Compound, Space group, Case, Theory, Remark, Result, measured
orthorhombic Mo4Cu3, No. 69, -, MACE-MPA-0 (machine-learned potential), -, cell volume per atom 14.3 Å³ per atom, -
trigonal NiGe4, No. 152, -, SevenNet-0 (machine-learned potential), -, elastic constant C44 19.30 GPa; Poisson's ratio from the Hill-averaged bulk and shear moduli 0.398; longitudinal sound speed in the polycrystalline material 3.833 km s⁻¹; transverse sound velocity vt of the polycrystalline aggregate 1.576 km s⁻¹; θD from elastic constants 205.4 K, -
monoclinic ordered Bi2S0.5Te2.5, No. 8, -, r²SCAN-L, -, computed bandgap 0.70 eV, -
tetragonal Ba2ScTaO6, No. 123, uniaxial strain ∥ [001]: -0.5%, PBEsol, -, mean lateral strain ε_lat 0.097 %, -
trigonal Nb3Mn5Co3Zn, No. 156, uniaxial strain ∥ [0001]: -0.75%, OFR2, -, net magnetization 0.16 μ_B/atom, -
tetragonal La2Ni4P3, No. 119, -, PBEsol, -, mass per unit volume 7.038 g/cm³; average nearest-neighbor distance 2.429 Å; lattice parameter a 3.949 Å; unit-cell parameter c 18.32 Å; average first-shell bond length around the Ni site 2.308 Å, -
triclinic As5P3, No. 1, "P1 ordering, 42% unlike pairs", vdW-DF-cx, doubtful: it includes the strain energy of another functional's geometry, energy relative to the P1 ordering with 75% unlike pairs -10.29 meV per atom, -
triclinic C22H18O2, No. 2, at 3 GPa, DD-PBE0, -, computed bandgap 3.99 eV, -
La5AgS8, I-4, "+1.6% biaxial strain in the (100) plane, other dimensions held", PBEsol, -, energy difference ΔE with respect to the unstrained lattice 4.975 meV per atom; mean biaxial stress (tension positive) 2.336 GPa, -
tetragonal SrMgZnSi2, No. 129, -, SCAN+rVV10, doubtful: it includes the strain energy of another functional's geometry, energy relative to the ordered I-4m2 structure -12.26 meV per atom, -
K2NiF4-type Ca2SiO4, -, at 8 GPa, rigid-ion Morse (force field), -, cell volume per atom 10.6 Å³ per atom, Ca2SiO4 (P21/c) at ambient pressure: volume 12.32 Å³/atom (diffraction)
monoclinic SrGaTaSe5, No. 15, -, PBEsol, without LO-TO splitting, highest Γ-point phonon frequency 292 1/cm, -
Hg2Sn2STe3, Pmmm, -, LDA, -, average DOS within approximately ±0.2 eV of the Fermi level 0.356 states/eV per atom, -
γ-MoC, -, uniaxial strain ∥ [1-100]: -1%, SCAN, -, "average DOS within approximately ±0.2 eV of the Fermi level 0.195 states/eV per atom; avg. Fermi velocity vF 5.817 10⁵ m/s; energy difference ΔE with respect to the unstrained lattice 1.666 meV per atom; uniaxial stress (+ tensile, − compressive) -5.920 GPa", -
cubic InS, No. 221, -, MS0, -, average DOS within approximately ±0.2 eV of the Fermi level 0.232 states/eV per atom; avg. Fermi velocity vF 11.38 10⁵ m/s, -
tetragonal Hg3WN4, No. 121, -, HSE06, -, computed bandgap 0.78 eV, -